| crystal | symmetry | system | functional | remark | result | experiment |
|---|---|---|---|---|---|---|
| Ta5Mo4Co | P4/mmm, no. 123 | - | r2SCAN meta-GGA | - | V/N 16 Å3/atom | - |
| SiSb2Te4 | R-3m, no. 166 | ultrathin sheet, 2-layer slab | HSE06 hybrid DFT | - | calculated bandgap 0.6 eV | - |
| Mg2CuF8 | C2/m | - | mTASK | - | net magnetic moment μ 0.1 μB per atom | - |
| Rb4OBr2 | I4/mmm | - | optPBE-vdW | - | V/N 37 Å3/atom | volume 36.52 Å³/atom (diffraction) |
| Sc8FeCu2 | C2/m, no. 12 | (110) slab, thickness t = 13.4 Å | MACE-MPA-0 (machine-learned potential) | - | E_surf 1.3 J/m² | - |
| Zr5AlSb3 | P6_3/mcm, no. 193 | Hg substituting for Al, 1/4 substitution | vdW-DF2 | doubtful: it includes the strain energy of another functional's geometry | substitutional energy 1.3 eV | - |
| Sc2Ag2SnS6 | C2/m, no. 12 | (010) slab, thickness t = 5.6 Å | HSEsol | - | calculated bandgap 1.9 eV | - |
| MgZn5O6 | C2/m, no. 12 | neutral O-site vacancy (next to 6 Zn), 36-site supercell | r2SCAN meta-GGA | - | calculated widest gap in the density of states around EF 1.801 eV; calculated HOMO-LUMO gap 1.801 eV | - |
| Cs2ReFBr5 | I4mm, no. 107 | (100) slab, thickness t = 3.7 Å | HSE06 hybrid DFT | not the ground state | calculated bandgap 2.9 eV | - |
| Ru2GaP | P4/mmm, no. 123 | neutral Ru-site vacancy, 32-site supercell | r2SCAN+SOC | doubtful: the average over energy may be far from the value at the Fermi level itself, and can even change the other way | N(E) within ~0.4 eV of EF 0.296 states/eV per atom | - |
| BaIrCu | C2/m, no. 12 | - | r2SCAN meta-GGA | - | a-axis length 11.74 Å; lattice constant b 4.444 Å; lattice constant c 6.158 Å; D_calc 8.874 g cm⁻³; mean nearest-neighbour (NN) spacing 2.708 Å; conventional unit cell angle β 113.7 deg | - |
| HfFePtAl | F-43m, no. 216 | Zn substituting for Al, 1/8 substitution | vdW-DF2 | doubtful: it includes the strain energy of another functional's geometry | substitutional energy 0.9 eV | - |